DFT results

compound & space group & case & method & result & expt. \\
\hline
Y3CuPd3Ga4 & Imm2 & - & PET-MAD-S 1.6 (machine-learned potential) & mean atomic volume 18.6 Å³/atom & - \\
AsO2 & Pnma & ultrathin sheet, 1 layer thick & DFT-LDA & ionization potential (IP) 8.48 eV & - \\
Ni4Ga3Ge & R3 & neutral Ge vacancy, 32-atom cell & GGA-PBEsol & average DOS within approximately ±0.4 eV of the Fermi level 0.413 states/eV per atom & - \\
LaZrNO2 & Pnma & - & r²SCAN & calculated largest spacing between adjacent energy levels near the Fermi level 2.063 eV; calculated E_gap (HOMO-LUMO) 2.063 eV & band gap = 2.8 eV \\
B2 TiCo & - & - & r²SCAN & average DOS within approximately ±0.4 eV of the Fermi level 0.635 states/eV per atom; spin polarisation of the electronic states near the Fermi level 64.28 %; maximum site-projected spin moment 1.391 μ_B & - \\
Pt3Al & P4/mbm & Sn substituting for Al, 1 in 8 & GGA-PBEsol & average DOS within approximately ±0.4 eV of the Fermi level 0.531 states/eV per atom & - \\
Hf3Ag & Pm-3n & - & GGA-PBEsol & formation energy 0.01 eV per atom & - \\
BeCd4Se4S & I-4 & - & GGA-PBEsol & mean atomic volume 24.8 Å³/atom & - \\
ordered SnS1.5Te0.5 & P1 & selenium atom occupying a tellurium lattice site (SeTe) (site 1 of 2), 1/4 substitution & r2SCAN+D3(BJ) & average DOS within approximately ±0.4 eV of the Fermi level 0.108 states/eV per atom & - \\
Ag5In2Sn & Pmmm & neutral vacant silver site (VAg) (site 2 of 4), 32-atom supercell, referenced to the pure elements & r²SCAN & formation energy E_f 0.03 eV & - \\
Cu4Cd2Ge2SeSTe6 & Cm & - & r²SCAN & formation energy -0.28 eV per atom & - \\
LaNi3Zn2 & - & (110) thin film, roughly 12 angstroms thick, using the ordered phase's crystallographic axes, outermost nickel atoms replaced by cobalt & r²SCAN & average DOS within approximately ±0.2 eV of the Fermi level 0.590 states/eV per atom; spin polarisation of the electronic states near the Fermi level -18.73 %; maximum site-projected spin moment 1.544 μ_B & - \\